Simulation summary

Task: estimate the DFT (PBEsol) result for V3PtB4 in No. 47 (+1.5% biaxial strain parallel to (001)).
Answer: volume 9.5 Å³/atom

Q: What does DFT (r2SCAN) give for AuGaSnSe4 in No. 82?
A: The mean electron effective mass is 0.12 m_e.

Q: What does DFT (r2SCAN) give for Cu4NiSi2S7 in No. 5 (under 3 GPa)?
A: The density of states within about 0.4 eV of the Fermi level is 0.312 states/eV per atom, the spin polarisation near the Fermi level is -17.97 % and the largest spin moment on one atom is 1.175 μB.

Task: estimate the DFT (LDA) result for KAuS2 in Cmcm (on the lattice of RbAuS2).
Answer: mean electron effective mass 0.53 m_e

Q: What does DFT (r2SCAN) give for Ca3Au2Cd2Sb4 in P-3m1?
A: The volume is 27.2 Å³/atom.

Q: What does evGW0@r2SCAN give for MgSc2SiO6 in No. 148?
A: The computed smallest direct gap is 7.771 eV.

Q: What does MVS give for Sc3YN2 in No. 194 (under 8 GPa)?
A: The density of states within about 0.4 eV of the Fermi level is 0.651 states/eV per atom.

Task: estimate the rVV10 result for Mo3VS8 in Pmm2.
Answer: volume 18.3 Å³/atom

Q: What does RPA@r2SCAN give for BiAsTe3 in No. 160?
A: The formation energy is -0.09 eV/atom.

Task: estimate the hybrid DFT (HSE06) result for Zn4SeTe2S in No. 8 (uniaxially strained by +0.8% along [001]).
Answer: volume 25.2 Å³/atom

Q: What does DFT (r2SCAN) give for CsSn2Br5 in No. 140 (remark: doubtful)?
A: The mean electron effective mass is 0.41 m_e.

Q: What does MS2 give for In4NAs3 in Pmm2?
A: The computed band gap is 0.00 eV.

Q: What does DFT (r2SCAN) give for CaCu3PdZn2 in No. 42 (+1.6% biaxial strain parallel to (001))?
A: The density of states within about 0.2 eV of the Fermi level is 0.348 states/eV per atom, the energy relative to the unstrained cell is 3.848 meV/atom and the mean in-plane stress, positive in tension is 2.491 GPa.

Q: What does hybrid DFT (HSE06) give for CsTlAg2Br4 in No. 23?
A: The volume is 38.5 Å³/atom.

Q: What does rev-vdW-DF2 give for montroydite (HgO) in No. 62 (-2.4% biaxial strain parallel to (010))?
A: The energy relative to the unstrained cell is 7.870 meV/atom and the mean in-plane stress, positive in tension is -3.254 GPa.

Q: What does GAM give for In3B2As5 in No. 44 (-1.5% biaxial strain parallel to (100))?
A: The volume is 22.3 Å³/atom.

Task: estimate the HSE06+D3(BJ) result for Ti2Re2S7Te in Pm.
Answer: volume 17.6 Å³/atom

Task: estimate the DFT (r2SCAN) result for CaAu5Ga2 in No. 71.
Answer: density of states within about 0.2 eV of the Fermi level 0.360 states/eV per atom

Task: estimate the DFT (PBEsol) result for HfSiC2 in No. 25.
Answer: formation energy 0.38 eV/atom

Task: estimate the DFT (PBEsol) result for Nb2Mo2CN3 in No. 156 (under 3 GPa).
Answer: density of states within about 0.2 eV of the Fermi level 0.400 states/eV per atom

Q: What does optB88-vdW give for C7H6FN3O4S2 in No. 1 (remark: doubtful)?
A: The hole mass (harmonic mean over directions) is 6.124 m_e.

Q: What does DFT (r2SCAN) give for ScZrTaO6 in No. 102 (under 5 GPa)?
A: The lattice constant a is 4.764 Å, the lattice constant c is 9.492 Å, the density is 6.369 g/cm³, the mean distance to the nearest neighbour is 2.006 Å, the shortest distance from Zr to its first shell of neighbours is 2.074 Å and the longest distance from Zr to its first shell of neighbours is 2.104 Å.

Task: estimate the PBEsol+DMFT result for Ir3Fe3Pd in Cmcm.
Answer: largest lasting moment of a d shell in the paramagnet 2.336 μB and largest instantaneous moment of a d shell 2.657 μB

Q: What does DFT (PBEsol) give for Y2PtZn in No. 123?
A: The bulk modulus is 87 GPa.

Q: What does DFT (PBEsol) give for β-CsSnBr3 (lattice parameters set to CsPbBr3 values)?
A: The median energy of the optical transitions is 3.729 eV.

Task: estimate the DFT (r2SCAN) result for RbCdBiBr6 in No. 149 (remark: doubtful: two programs disagree under PBEsol).
Answer: mean electron effective mass 1.09 m_e

Task: estimate the DFT (PBEsol) result for Mn3FeB3C in No. 6 (under biaxial strain of +2.4% in the (001) plane, other dimensions fixed).
Answer: net magnetic moment 0.80 μB/atom

Task: estimate the DFT (LDA) result for MnNi5 in Cmmm.
Answer: net magnetic moment 0.91 μB/atom

Task: estimate the DFT (PBEsol) result for Cu6SnMoS8 in F-43m.
Answer: hole mass (harmonic mean over directions) 0.371 m_e

Q: What does hybrid DFT (HSE06) give for MoO3 in No. 63 (uniaxially strained by -0.5% along [010])?
A: The computed smallest direct gap is 1.922 eV.
Measurements on MoO3 (orthorhombic alpha-MoO3, Pnma) find a smallest direct gap of 3.2 eV (nanostructure, diffuse reflectance spectroscopy).

Q: What does DFT (LDA) give for FePd6Sb in P4/mmm (+3% biaxial strain in the (001) plane)?
A: The density of states within about 0.2 eV of the Fermi level is 0.839 states/eV per atom, the spin polarisation near the Fermi level is -40.82 %, the largest spin moment on one atom is 3.209 μB, the energy relative to the unstrained cell is 13.95 meV/atom and the mean in-plane stress, positive in tension is 4.797 GPa.

Task: estimate the SevenNet-0 (machine-learned potential) result for SrAlGeH in No. 156 (+1% biaxial strain parallel to (10-10)).
Answer: energy relative to the unstrained cell 0.735 meV/atom and mean in-plane stress, positive in tension 0.586 GPa